Simulation summary

BaPbNb$_{2}$O$_{6}$ in Fm$\bar{3}$m, at 7.5 GPa by r²SCAN -> electronic DOS in a window of about ±0.2 eV centered on the Fermi energy 0.299 states/eV per atom
Al$_{6}$As$_{5}$Sb in C222 by HSE06 -> calculated electronic band gap 1.84 eV
Ti$_{2}$AlN in R3m by rSCAN -> formation energy per atom -1.30 eV/atom
Mo2Si in P-3m1 by HSE06 -> electronic DOS in a window of about ±0.2 eV centered on the Fermi energy 0.507 states/eV per atom, Fermi velocity averaged over the Fermi surface 6.459 10⁵ m/s
HfAuAl in P$\bar{6}$m2 by MACE-MPA-0 (machine-learned potential) -> elastic modulus C$_{44}$ 60.73 GPa, ν (Hill average) 0.302, aggregate compressional wave velocity V$_{P}$ 4.348 km/s, polycrystalline shear wave velocity 2.317 km/s, Debye temperature derived from elastic moduli 293.0 K
zinc-blende boron phosphide in F$\bar{4}$3m, -1.6% uniaxial strain along [001] by HSE06 -> calculated electronic band gap 1.63 eV; vs experimental value: unstrained BP (F-43m): band gap 2.0 eV (300 K)
SrAuGaN in P4/nmm by r²SCAN -> density 8.043 g cm⁻³, mean NN distance 2.194 Å, a 3.973 Å, c 9.632 Å, mean bond length between the Au site and its 8 nearest neighbours 2.725 Å
ordered Mg$_{0.5}$Hg$_{0.5}$S in C2/m by evGW@r2SCAN -> calculated electronic band gap 3.42 eV
AgAlSnS$_{4}$ in I$\bar{4}$ by HSE06 -> calculated electronic band gap 2.79 eV
rhombohedral BiInNa2I6 in R3 by TASK (remark: doubtful) -> electron effective mass m* 0.79 m_e
Hf3Ru2Ga in P4/mmm by PBEsol+DMFT -> highest long-lived on-site d-electron moment in the paramagnetic (PM) phase 0.119 μ_B, largest instantaneous d-shell moment m$_{inst}$ 1.484 μ_B, quasiparticle mass renormalization 1.094
PdAl in P2$_{1}$3, +2.25% shear strain between [110] and [001] by PBEsol -> electronic DOS in a window of about ±0.2 eV centered on the Fermi energy 0.264 states/eV per atom, energy relative to the unstrained structure 1.615 meV/atom, shear stress τ 1.624 GPa
In$_{5}$P$_{3}$S$_{3}$ in Pmm2 by MS1 -> cell volume per atom 27.2 Å³/atom
MgGa2Te4 in P-42m by LDA -> calculated electronic band gap 0.60 eV
Ca2Rh3Pd in R-3m by PET-OMat-S (machine-learned potential) -> elastic modulus C$_{44}$ 53.92 GPa, ν (Hill average) 0.298, aggregate compressional wave velocity V$_{P}$ 5.016 km/s, polycrystalline shear wave velocity 2.691 km/s, Debye temperature derived from elastic moduli 339.8 K
Sr$_{2}$BiBr$_{2}$ in I4/mmm by r²SCAN -> min. optical phonon freq. at Γ (imag. as negative) 21.51 cm-1
Nb$_{5}$VIn$_{2}$ in I4/mmm by HSE06 -> calculated electronic band gap 0.00 eV
Mg$_{2}$CaI$_{6}$ in C2/m by PET-OMat-S+D3(BJ) (machine-learned potential) (remark: without LO-TO splitting) -> highest Γ-point phonon frequency 249 cm-1
InAl3P2Sb2 in Cmm2 by LDA -> calculated electronic band gap 0.47 eV
BaIr in R$\bar{3}$m, at 4 GPa by r²SCAN -> Fermi velocity averaged over the Fermi surface 2.713 10⁵ m/s, largest local spin magnetic moment μ$_{spin}$ 0.000 μ_B
ordered Sr$_{0.5}$Ca$_{0.5}$Sc$_{2}$O$_{4}$ in F$\bar{4}$3m by HSE06+BSE -> exciton binding energy (lowest direct state) 0.747 eV, spectral position of the lowest-energy bright exciton 5.066 eV, 589 nm refractive index with excitonic contributions included 2.041
Ga$_{2}$AlNAs$_{2}$ in I$\bar{4}$m2 by SOGGA11 -> VRH shear modulus G 40.19 GPa, modulus of elasticity (Hill average) 105.9 GPa, elastic modulus C$_{11}$ 165.6 GPa, elastic modulus C$_{12}$ 53.74 GPa, elastic modulus C$_{13}$ 76.47 GPa, elastic modulus C$_{33}$ 126.0 GPa
HfCoNiSi$_{2}$ in I$\bar{4}$m2 by PET-OMat-S (machine-learned potential) -> min. optical phonon freq. at Γ (imag. as negative) 135.4 cm-1
ordered Mg$_{0.5}$Cd$_{0.5}$O in R3m, at 4 GPa by r2SCAN-L -> calculated smallest valence-to-conduction band gap at the same k-point 0.967 eV
W3Ir in Pm-3n by PET-OMAD-S (machine-learned potential) -> aggregate compressional wave velocity V$_{P}$ 4.829 km/s, polycrystalline shear wave velocity 2.368 km/s, Debye temperature derived from elastic moduli 318.6 K
AuCu$_{7}$ in Fm$\bar{3}$m by GFN1-xTB (tight binding) (remark: without LO-TO splitting) -> highest Γ-point phonon frequency 158 cm-1
VRuCoSi$_{3}$ in R3m, at 6 GPa by PBEsol -> min. optical phonon freq. at Γ (imag. as negative) 156.4 cm-1
Mn2FeIn in P4/mmm by r²SCAN (remark: doubtful: it relaxed to a cell whose proportions differ from the given one's by over 8%) -> total magnetic moment per atom 2.56 Bohr magnetons per atom
NbRh2Zn in I4/mmm by HSE06 (remark: doubtful: it includes the strain energy of another functional's geometry) -> formation energy per atom -0.72 eV/atom
InAl4P5 in R3m, +0.5% biaxial strain in the (0001) plane by PET-OMAD-S (machine-learned potential) -> Tr(κ$_{L}$)/3 at room temperature 29.92 W/m·K, phonon thermal conductivity κ$_{ph}$ in the plane normal to c at room temperature 38.38 W/m·K, κ$_{l}$,avg (300 K, no isotope scattering) 29.96 W/m·K
CoSb2-type iridium pernitride, +2.4% biaxial strain in the (010) plane by HISS -> cell volume per atom 9.2 Å³/atom
GaSb in Fm-3m by PBEsol -> formation energy per atom 0.03 eV/atom; vs experimental value: GaSb (F-43m): formation enthalpy -41.8 kJ/mol (298 K)